First-principles data

[AM05+U] LiZnSb (space group P63mc, No. 186), uniaxial [010] strain of +2.4%, laterally clamped: conduction-band effective mass = 0.31 m_0
[PBEsol] MgSn2TeO6 (space group Fm-3m, No. 225), at the lattice parameters of MgPb2TeO6: conduction-band effective mass = 0.48 m_0
[r²SCAN+rVV10] 1T-CrTe2 (space group P-3m1, No. 164): magnetic moment per atom = 0.87 μB/atom [measured: saturation moment per atom = 0.7 μB (magnetisation)]
[r²SCAN] wolframite-type ScTaO4 (space group P2/c): lowest optical phonon frequency at Γ (imaginary shown as negative) = 115.6 1/cm
[PBEsol+D4] rock-salt CaO (space group Fm-3m, No. 225), (001)-plane biaxial strain: +2% (remark: without LO-TO splitting): highest-frequency Γ mode without LO–TO splitting = 309 1/cm [measured: unstrained CaO (Fm-3m): highest zone-centre phonon = 311 cm⁻¹]
[revPBE+D3(BJ)] BaB6 (space group Pm-3m), +1.5% biaxial strain in the (111) plane: volume per atom = 11.1 Å³ per atom [measured: unstrained BaB6 (Pm-3m): volume = 11.11 Å³/atom (diffraction)]
[r²SCAN+rVV10] NbHfSTe3 (space group P3m1): electronic DOS in a window of about ±0.2 eV centered on the Fermi energy = 0.507 states/eV per atom
[PBEsol] willemite-II Si3N4 (space group I-43d, No. 220), (110)-plane biaxial strain: -4.5%: lowest optical phonon frequency at Γ (imaginary shown as negative) = 256.1 1/cm, one-third of the trace of the high-frequency dielectric tensor = 4.705, zero-frequency electronic refractive index (directional average) = 2.169 [measured: unstrained Si3N4 (P63/m): electronic permittivity = 4; unstrained Si3N4 (amorphous, noncrystalline): refractive index = 1.998 (at 1240 nm)]
[LDA] InBi (space group Pmmn, No. 59): total density of states (TDOS) at E_F = 0.469 states/eV per atom
[HSE06] FeTaO4 (space group P2/c, No. 13): magnetic moment per atom = 0.83 μB/atom
[HSE06@PBE] ordered ZnSe0.5S0.25Te0.25 (space group Pm, No. 6), (010)-plane biaxial strain: -1.5%: calculated E_g = 1.89 eV
[GFN1-xTB (tight binding)] InGaAlP3 (space group P3m1, No. 156): G_Hill = 33.05 GPa, Hill Young's modulus E_H = 85.86 GPa, elastic tensor component C11 = 119.1 GPa, elastic tensor component C12 = 48.69 GPa, elastic tensor component C13 = 42.48 GPa, elastic tensor component C33 = 135.8 GPa